Computed values

r²SCAN predicts that hexagonal indium monophosphide (InP) [P6₃/mmc, No. 194] has a density of 5.739 g/cc, a nearest-neighbor distance averaged over all atoms of 2.764 angstrom, an a-axis length of 3.853 angstrom, a c-axis lattice parameter of 6.562 angstrom and an average nearest-neighbor distance at the 6-coordinate P site of 2.764 angstrom. Measurements on InP (zincblende, F-43m) find a density of 4.78 g/cm³. GGA-PBEsol gives Pb3Sn2O7 [R-3c] a density of 6.063 g/cc, a nearest-neighbor distance averaged over all atoms of 2.063 angstrom, an a-axis length of 12.19 angstrom, a c-axis lattice parameter of 37.19 angstrom and an average nearest-neighbor distance at the 4-coordinate Sn site of 1.985 angstrom. r²SCAN gives orthorhombic W₂ZrC₃ [Immm, No. 71] a density of 12.31 g/cc, a nearest-neighbor distance averaged over all atoms of 2.191 angstrom, an a-axis length of 3.131 angstrom, a cell parameter along the b axis of 4.477 angstrom, a c-axis lattice parameter of 9.526 angstrom and an average nearest-neighbor distance at the 6-coordinate W site of 2.215 angstrom. r²SCAN gives tetragonal MgGaFe₆ [P4/mmm, No. 123] a density of 7.085 g/cc, a nearest-neighbor distance averaged over all atoms of 2.580 angstrom, an a-axis length of 3.698 angstrom, a c-axis lattice parameter of 7.355 angstrom and an average nearest-neighbor distance at the 12-coordinate Mg site of 2.637 angstrom. GGA-PBEsol gives MnAg9Au2 [P4/mmm] a density of 11.89 g/cc, a nearest-neighbor distance averaged over all atoms of 2.843 angstrom, an a-axis length of 4.042 angstrom, a c-axis lattice parameter of 12.13 angstrom and an average nearest-neighbor distance at the 12-coordinate Ag site of 2.859 angstrom. GGA-PBEsol gives orthorhombic Cr₄WNb [Pmma, No. 51] a density of 10.25 g/cc, a nearest-neighbor distance averaged over all atoms of 2.524 angstrom, an a-axis length of 4.799 angstrom, a cell parameter along the b axis of 4.813 angstrom, a c-axis lattice parameter of 6.798 angstrom and an average nearest-neighbor distance at the 16-coordinate Nb site of 2.858 angstrom. r²SCAN gives rhombohedral Al₇P₄Sb₃ [R3m, No. 160] a density of 3.336 g/cc, a nearest-neighbor distance averaged over all atoms of 2.444 angstrom, an a-axis length of 4.078 angstrom, a c-axis lattice parameter of 70.32 angstrom and an average nearest-neighbor distance at the 4-coordinate Al site of 2.506 angstrom. GGA-PBEsol predicts that BeCd2SSe2 [Imm2] has a density of 5.129 g/cc, a nearest-neighbor distance averaged over all atoms of 2.404 angstrom, an a-axis length of 3.911 angstrom, a cell parameter along the b axis of 3.972 angstrom, a c-axis lattice parameter of 17.67 angstrom and an average nearest-neighbor distance at the 4-coordinate Cd site of 2.582 angstrom. r²SCAN predicts that orthorhombic PbHf₃ [Cmcm, No. 63] has a density of 14.04 g/cc, a nearest-neighbor distance averaged over all atoms of 3.044 angstrom, an a-axis length of 6.170 angstrom, a cell parameter along the b axis of 11.11 angstrom, a c-axis lattice parameter of 5.127 angstrom and an average nearest-neighbor distance at the 12-coordinate Pb site of 3.152 angstrom. r²SCAN gives tetragonal ZnLa₂Sb₄ [P-4m2, No. 115] a density of 6.812 g/cc, a nearest-neighbor distance averaged over all atoms of 2.983 angstrom, an a-axis length of 4.415 angstrom, a c-axis lattice parameter of 10.38 angstrom and an average nearest-neighbor distance at the 10-coordinate La site of 3.366 angstrom. HSE gives tetragonal Mo₂PbSrO₈ [I-4, No. 82] a density of 5.679 g/cc, a nearest-neighbor distance averaged over all atoms of 1.906 angstrom, an a-axis length of 5.449 angstrom, a c-axis lattice parameter of 12.11 angstrom and an average nearest-neighbor distance at the 8-coordinate Sr site of 2.624 angstrom. r²SCAN predicts that MoAl5 [P6322] has a density of 4.222 g/cc, a nearest-neighbor distance averaged over all atoms of 2.738 angstrom, an a-axis length of 4.873 angstrom, a c-axis lattice parameter of 8.831 angstrom and a minimum distance from Mo to any other atom of 2.736 angstrom. When it is measured, a = 4.912, c = 8.86 Å (diffraction). When MoAl5 (phase not stated) is measured, the density is 3.981 g/cm³ (X-ray). HSE gives triclinic Si₄AsN₃O₂ [P1, No. 1] (P1 order with 46% unlike pairs) a density of 3.224 g/cc and a nearest-neighbor distance averaged over all atoms of 1.729 angstrom. HSE gives LaLuH2O2S2 [Pm] a density of 5.155 g/cc, a nearest-neighbor distance averaged over all atoms of 1.764 angstrom, an a-axis length of 5.533 angstrom, a cell parameter along the b axis of 4.013 angstrom, a c-axis lattice parameter of 6.525 angstrom and a β angle of the conventional unit cell of 113.6 °. r²SCAN predicts that tetragonal Fe₂MnSi [P4/mmm, No. 123] has a density of 6.860 g/cc and a nearest-neighbor distance averaged over all atoms of 2.429 angstrom. r²SCAN predicts that Ni4CuAgIn6 [P2/m] has a density of 8.354 g/cc, a nearest-neighbor distance averaged over all atoms of 2.631 angstrom, an a-axis length of 5.258 angstrom, a cell parameter along the b axis of 8.859 angstrom, a c-axis lattice parameter of 5.333 angstrom and a β angle of the conventional unit cell of 118.8 °. HSE gives monoclinic MoZn₂O₅ [C2, No. 5] a density of 5.181 g/cc, a nearest-neighbor distance averaged over all atoms of 1.873 angstrom, an a-axis length of 10.26 angstrom, a cell parameter along the b axis of 3.833 angstrom, a c-axis lattice parameter of 6.158 angstrom and a β angle of the conventional unit cell of 125.7 °. GGA-PBEsol predicts that orthorhombic AlB₂N₃ [Cmc2₁, No. 36] has a density of 3.492 g/cc, a nearest-neighbor distance averaged over all atoms of 1.629 angstrom, an a-axis length of 8.276 angstrom, a cell parameter along the b axis of 4.751 angstrom, a c-axis lattice parameter of 4.383 angstrom and an average nearest-neighbor distance at the 4-coordinate B site of 1.587 angstrom. r2SCAN+rVV10 predicts that orthorhombic CBr₂O₄ [Pna2₁, No. 33] has a density of 3.504 g/cc, a nearest-neighbor distance averaged over all atoms of 1.508 angstrom, an a-axis length of 17.14 angstrom, a cell parameter along the b axis of 3.922 angstrom, a c-axis lattice parameter of 6.650 angstrom and an average distance from the O site to its first coordination shell of 1.440 angstrom. r²SCAN gives orthorhombic Tl₂IrSbO₈ [Cmmm, No. 65] a density of 9.030 g/cc, a nearest-neighbor distance averaged over all atoms of 2.005 angstrom, an a-axis length of 6.832 angstrom, a cell parameter along the b axis of 7.096 angstrom, a c-axis lattice parameter of 6.454 angstrom and an average nearest-neighbor distance at the 6-coordinate Sb site of 2.015 angstrom. r²SCAN gives Sr2TeSe [P4/mmm] a density of 5.126 g/cc, a nearest-neighbor distance averaged over all atoms of 3.425 angstrom, an a-axis length of 5.588 angstrom, a c-axis lattice parameter of 3.961 angstrom and an average nearest-neighbor distance at the 8-coordinate Sr site of 3.425 angstrom. r²SCAN predicts that hexagonal In₄AuCo₇ [P-6m2, No. 187] has a density of 9.676 g/cc, a nearest-neighbor distance averaged over all atoms of 2.536 angstrom, an a-axis length of 4.440 angstrom, a c-axis lattice parameter of 10.74 angstrom and an average distance from the Co site to its first coordination shell of 2.820 angstrom. r²SCAN predicts that CuNi2In [I-4m2] has a density of 9.450 g/cc, a nearest-neighbor distance averaged over all atoms of 2.628 angstrom, an a-axis length of 3.765 angstrom, a c-axis lattice parameter of 7.332 angstrom and an average nearest-neighbor distance at the 12-coordinate Cu site of 2.639 angstrom. HSE06+D3 predicts that orthorhombic xenon (Xe) [Fmmm, No. 69] has a density of 2.760 g/cc, a nearest-neighbor distance averaged over all atoms of 4.526 angstrom, an a-axis length of 4.707 angstrom, a cell parameter along the b axis of 7.907 angstrom, a c-axis lattice parameter of 16.98 angstrom and a minimum distance from Xe to any other atom of 4.526 angstrom. Experiment gives Xe (fcc, Fm-3m) a density of 3.78 g/cm³ (4 K).